Calculated properties

Q: What does PBE+D3(BJ) give for ordered RuBr1.5I1.5 (Amm2, no. 38) (ε_biax = +1.2% in the (100) plane)?
A: The lattice constant a is 5.959 Å, the lattice constant b is 11.62 Å, the lattice constant c is 6.749 Å, the density is 5.847 g/cm³, the mean distance to the nearest neighbour is 2.581 Å and the shortest distance from Ru to its first shell of neighbours is 2.538 Å.

Q: What does LDA give for TiClF (P63/mmc, no. 194)?
A: The magnetic moment is 0.25 μB per atom.

Q: What does rev-vdW-DF2 give for RePdS2Se2 (P3m1, no. 156)?
A: The volume is 19.8 Å³ per atom.

Q: What does r2SCAN0 give for ZrCe3O8 (C2/c, no. 15) (ε_biax = +2.4% in the (010) plane)?
A: The calculated band gap is 4.45 eV.

Task: estimate the PBEsol result for GaHg2 (P-62m, no. 189).
Answer: formation energy 0.03 eV per atom

Q: What does PET-OMAD-S (machine-learned potential) give for Ga2In3P3As2 (Imm2, no. 44)?
A: The volume is 24.3 Å³ per atom.

Task: estimate the HSE06@PBE result for ordered Ga0.75Al0.25N (Pm, no. 6).
Answer: calculated smallest direct gap 3.469 eV
When Ga0.75Al0.25N (alloy, P63mc) is measured, the band gap is 3.95 eV (film, 106 nm, 300 K, spectroscopic ellipsometry).

Q: What does LDA give for half-Heusler NiScSb?
A: The formation energy is -0.99 eV per atom.

Q: What does PBE give for ordered PtGe0.5Si0.5 (Pmn21, no. 31) (under 20 GPa)?
A: The volume is 14.6 Å³ per atom.

Q: What does PET-OMat-S (machine-learned potential) give for alpha-Si3N4 (remark: without LO-TO splitting)?
A: The highest zone-center phonon is 998 cm⁻¹.
Measurements on it find a highest zone-centre phonon of 1034 cm⁻¹ (powder, Raman spectroscopy at room temperature).

Q: What does PBE give for PdSi (P213, no. 198)?
A: The density of states within about 0.2 eV of the Fermi level is 0.331 states/eV per atom.

Task: estimate the SevenNet-l3i5 (machine-learned potential) result for HfZrSi2 (Pmc21) (+1.6% biaxial strain in the (010) plane).
Answer: energy relative to the unstrained cell 6.924 meV/atom and mean in-plane stress, positive in tension 3.870 GPa

Q: What does optB88-vdW give for Ge5Si (Imm2, no. 44) ((001)-plane biaxial strain: +1%, cell clamped out of plane)?
A: The energy relative to the unstrained cell is 2.010 meV/atom and the mean in-plane stress, positive in tension is 1.384 GPa.

Q: What does LDA (VWN) give for HfSrO3 (R3m, no. 160) (remark: doubtful)?
A: The hole mass (harmonic mean over directions) is 1.276 m_e.

Task: estimate the PET-OMAD-S+D3(BJ) (machine-learned potential) result for ordered RuGe0.25Si0.75 (R3, no. 146).
Answer: elastic constant C44 89.90 GPa, Poisson's ratio (Hill average) 0.301, longitudinal speed of sound in a polycrystal 6.129 km/s, transverse speed of sound in a polycrystal 3.267 km/s and elastic Debye temperature 465.1 K

Q: What does PBEsol give for NbW2TiC4 (Pmm2, no. 25) (under 5 GPa)?
A: The volume is 10.5 Å³ per atom.

Task: estimate the HSE06 result for ZrO2 (P42/nmc) (at 8 GPa).
Answer: calculated band gap 5.75 eV
As measured, ZrO2 (tetragonal, P42/nmc) at ambient pressure has a band gap of 5.8 eV.

Task: estimate the PBE result for TaScH2 (Pmmm, no. 47).
Answer: lowest optical phonon at the zone centre (negative if imaginary) 139.8 cm⁻¹

Q: What does PBE give for vacancy-ordered double perovskite Cs2TeCl6 (Fm-3m, no. 225)?
A: The mean electronic relative permittivity is 3.342, the long-wavelength refractive index (mean over directions) is 1.828 and the birefringence (extraordinary less ordinary index) is 0.000.

Task: estimate the rSCAN result for TiGeSi2O8 (P3m1) (at 10 GPa).
Answer: calculated smallest direct gap 5.202 eV

Q: What does r2SCAN+rVV10 give for SnS2 (Fd-3m, no. 227)?
A: The Poisson's ratio (Hill average) is 0.232, the longitudinal speed of sound in a polycrystal is 4.545 km/s, the transverse speed of sound in a polycrystal is 2.686 km/s and the elastic Debye temperature is 310.9 K.

Q: What does HSE06@PBE give for a sheet of PtSSe?
A: The calculated band gap is 2.20 eV.

Q: What does PBE give for antiperovskite PdFe3N (ε_biax = +3% in the (001) plane)?
A: The density of states within about 0.2 eV of the Fermi level is 0.845 states/eV per atom, the spin polarisation near the Fermi level is -63.27 % and the largest spin moment on one atom is 2.607 μB.

Task: estimate the r2SCAN+D3(BJ) result for Ga3SbN4 (P-43m, no. 215) (fixed Ga3AlN4 cell).
Answer: density of states within about 0.2 eV of the Fermi level 0.336 states/eV per atom